First-principles data

NaSn2As2 [R-3m, No. 166], +0.75% biaxial strain parallel to (0001)
functional: r²SCAN
average DOS within approximately ±0.2 eV of the Fermi level: 0.304 states/eV per atom
strain energy per atom: 1.062 meV atom⁻¹
average in-plane stress (tensile positive): 0.864 GPa

ordered InSe0.5S0.5, free-standing 2D crystal
functional: r²SCAN
CBM depth below vacuum: 3.69 eV

wurtzite ZnS
functional: PBE+D3(BJ)
average volume per atom: 19.5 Å³/atom
experiment: volume = 19.81 Å³/atom (diffraction)

Pt2O [P-3m1]
functional: DFT-LDA
average band velocity magnitude at EF: 2.988 10⁵ m/s

ordered In0.5Ga0.5P [P3m1, No. 156], +2% [0001] uniaxial strain
functional: GFN1-xTB (tight binding)
average volume per atom: 24.4 Å³/atom

La2ScAlO6 [P4/mmm, No. 123], at p = 3 GPa
functional: GGA-PBEsol
volume change: -1.544 %

CsCuBr3 [P6_3/mmc, No. 194]
functional: PET-OMat-S (machine-learned potential)
average volume per atom: 32.0 Å³/atom
experiment: CsCuBr3 (C2221): volume = 30.98 Å³/atom (diffraction)

RbKMnF4 [I4mm, No. 107]
functional: DFT-LDA
direction-averaged hole mass mh (harmonic mean): 1.248 m_e
maximum local spin moment: 4.873 Bohr magnetons

CdHgZnTe3 [Cm, No. 8]
functional: HSE06@PBE
calculated E_gap: 1.00 eV

ScZnAlC2 [P-4m2, No. 115], at p = 12 GPa
functional: GGA-PBEsol
lowest Γ-point phonon frequency excluding acoustic modes (imaginary reported as negative): 108.9 1/cm

Li2Be2CTe [P4mm, No. 99]
functional: GGA-PBE
lowest Γ-point phonon frequency excluding acoustic modes (imaginary reported as negative): 70.95 1/cm

LaCoPdSi2 [I-4m2, No. 119]
functional: PET-OMat-S (machine-learned potential)
formation energy per atom: -0.78 eV per atom

Ca2HgSb [Fm-3m, No. 225], +3% biaxial strain parallel to (111)
functional: PET-OMat-S (machine-learned potential)
average volume per atom: 29.4 Å³/atom

4H-SiC [P63mc], at 7.5 GPa
functional: Tersoff (force field)
lowest Γ-point phonon frequency excluding acoustic modes (imaginary reported as negative): 216.5 1/cm

Sc2InN3 [P-3m1, No. 164]
functional: GGA-PBE
remark: doubtful
optical birefringence (extraordinary minus ordinary): -0.049

Ti3Ta3Al2C4 [P3m1, No. 156]
functional: GGA-PBE
average volume per atom: 13.0 Å³/atom

HfZrMo2Si2 [Pmc21], +1.6% biaxial strain in the (001) plane
functional: DFT-LDA
calculated E_gap: 0.00 eV

rock-salt KCl [Fm-3m, No. 225], -3.6% biaxial strain parallel to (001)
functional: GGA-PBE
average volume per atom: 30.6 Å³/atom
experiment: unstrained KCl (Fm-3m): volume = 31.15 Å³/atom (diffraction)

BaSrMoWO8 [I-4, No. 82]
functional: PET-OMAD-S (machine-learned potential)
lowest Γ-point phonon frequency excluding acoustic modes (imaginary reported as negative): 68.54 1/cm

zinc-blende GaN
functional: HSE06@PBE
calculated E_gap: 2.75 eV
experiment: band gap = 3.3 eV (zincblende, 0 K)

Li2MnO2 [P-3m1, No. 164], +1% [0001] uniaxial strain
functional: DFT-LDA
maximum local spin moment: 4.286 Bohr magnetons

ZrSiC2 [P6_3mc, No. 186], -2.25% strain along the [0001] axis, no transverse cell relaxation
functional: r²SCAN
effective mass of electrons: 0.51 m_e

brookite TiO2 [Pbca, No. 61], -2% [001] uniaxial strain
functional: GGA-PBE
first-shell O bond distance (max.): 2.072 angstrom
⟨ε⊥⟩: 0.660 %

face-centered cubic Pt
functional: LAK
average volume per atom: 16.0 Å³/atom
experiment: volume = 15.09 Å³/atom (diffraction)